{"formula": "tetragonal Tl₂YbCl₄", "sg": "I4/mmm, tetragonal", "xc": "r2SCAN+SOC", "remark": "doubtful: it includes the strain energy of another functional's geometry", "heat of formation [eV atom⁻¹]": -1.72}
{"formula": "LiBrF2", "sg": "R-3m", "xc": "r²SCAN", "heat of formation [eV atom⁻¹]": -1.81}
{"formula": "orthorhombic TiRu", "sg": "Cmmm, orthorhombic", "measured": "TiRu (Pm-3m): formation enthalpy = -154 kJ/mol (calorimetry)", "xc": "SG4", "heat of formation [eV atom⁻¹]": -0.39}
{"formula": "tetragonal HfTe₄", "sg": "P4/mcc, tetragonal", "xc": "GGA-PBEsol", "heat of formation [eV atom⁻¹]": -0.52}
{"formula": "orthorhombic Ti₂IrSi₅", "sg": "C222, orthorhombic", "xc": "PET-OMat-S (machine-learned potential)", "heat of formation [eV atom⁻¹]": -0.48}
{"formula": "monoclinic BiSbSTe₂", "sg": "Cm, monoclinic", "xc": "PBEsol+D3", "remark": "doubtful: it includes the strain energy of another functional's geometry", "heat of formation [eV atom⁻¹]": -0.21}
{"formula": "tetragonal CsKLi₂Se₂", "sg": "P4mm, tetragonal", "xc": "HSE", "remark": "doubtful: it includes the strain energy of another functional's geometry", "heat of formation [eV atom⁻¹]": -1.31}
{"formula": "RhZnSn", "sg": "F-43m", "xc": "HSE", "heat of formation [eV atom⁻¹]": -0.43}
{"formula": "CsMgP", "sg": "P4/nmm", "xc": "GGA-PBEsol", "heat of formation [eV atom⁻¹]": -0.66}
{"formula": "orthorhombic Sc₆Ir₃CuAg₂", "sg": "Immm, orthorhombic", "xc": "PET-OMat-S (machine-learned potential)", "heat of formation [eV atom⁻¹]": -0.68}
{"formula": "PbSn2ZnSe2S2", "sg": "Cm", "xc": "r²SCAN", "heat of formation [eV atom⁻¹]": -0.57}
{"formula": "Ti2WNi", "sg": "P4/mmm", "xc": "RPA@r2SCAN", "heat of formation [eV atom⁻¹]": -0.15}
{"formula": "hexagonal GaAl₅", "sg": "P6̄m2, hexagonal", "xc": "r2SCAN+SOC", "heat of formation [eV atom⁻¹]": 0.06}
{"formula": "In4AsSb3", "sg": "P-4m2", "xc": "GGA-PBEsol", "heat of formation [eV atom⁻¹]": -0.09}
{"formula": "WMn2Ga", "sg": "Fm-3m", "xc": "r2SCAN+rVV10", "heat of formation [eV atom⁻¹]": -0.03}
{"formula": "cubic LiScAuAl", "sg": "F4̄3m, cubic", "xc": "r²SCAN", "heat of formation [eV atom⁻¹]": -0.72}
{"formula": "double perovskite Ba₂CdTeO₆", "xc": "MACE-MPA-0 (machine-learned potential)", "heat of formation [eV atom⁻¹]": -2.08}
{"formula": "LiAlSe2", "sg": "P-4m2", "xc": "GGA-PBEsol", "heat of formation [eV atom⁻¹]": -1.03}
{"formula": "Ba4PO", "sg": "P2/m", "xc": "BEEF-vdW", "heat of formation [eV atom⁻¹]": -1.22}
{"formula": "orthorhombic SnCuS₂", "sg": "Pmna, orthorhombic", "xc": "r²SCAN", "heat of formation [eV atom⁻¹]": -0.12}
{"formula": "Ta3Nb2Au", "sg": "P4/mmm", "xc": "MS0", "heat of formation [eV atom⁻¹]": -0.08}
{"formula": "cubic Ca₂PdRh", "sg": "Fm3̄m, cubic", "xc": "DFT-LDA", "heat of formation [eV atom⁻¹]": -0.47}
{"formula": "cubic iron monoaluminide", "sg": "Pm3̄m, cubic", "measured": "formation enthalpy = -51.1 kJ/mol (298 K)", "xc": "SevenNet-0 (machine-learned potential)", "heat of formation [eV atom⁻¹]": -0.37}
{"formula": "tetragonal TiNb₂Sn", "sg": "P4₂/mmc, tetragonal", "xc": "GGA-PBEsol", "heat of formation [eV atom⁻¹]": -0.25}
{"formula": "rhombohedral AlB₃N₃As", "sg": "R3m, rhombohedral", "xc": "AM05", "heat of formation [eV atom⁻¹]": -0.47}
{"formula": "rhombohedral Sc₆AlN₇", "sg": "R3̄, rhombohedral", "xc": "DFT-LDA", "remark": "doubtful: it includes the strain energy of another functional's geometry", "heat of formation [eV atom⁻¹]": -2.42}
{"formula": "rhombohedral NaLi₂WO₃F₃", "sg": "R3, rhombohedral", "xc": "GGA-PBEsol", "heat of formation [eV atom⁻¹]": -2.58}
{"formula": "tetragonal YPt₂Pd", "sg": "P4/mmm, tetragonal", "xc": "r²SCAN", "heat of formation [eV atom⁻¹]": -1.02}
{"formula": "orthorhombic HfTa₃CN₃", "sg": "Amm2, orthorhombic", "xc": "HSE", "remark": "doubtful: it includes the strain energy of another functional's geometry", "heat of formation [eV atom⁻¹]": -1.12}
{"formula": "Rb2BaSn2Te4", "sg": "C2/m", "xc": "r²SCAN", "heat of formation [eV atom⁻¹]": -1.05}
{"formula": "trigonal In₅AlN₃P₃", "sg": "P3m1, trigonal", "xc": "WC", "heat of formation [eV atom⁻¹]": -0.15}
{"formula": "orthorhombic Lu₂S₂Se", "sg": "Immm, orthorhombic", "xc": "HSE", "heat of formation [eV atom⁻¹]": -2.21}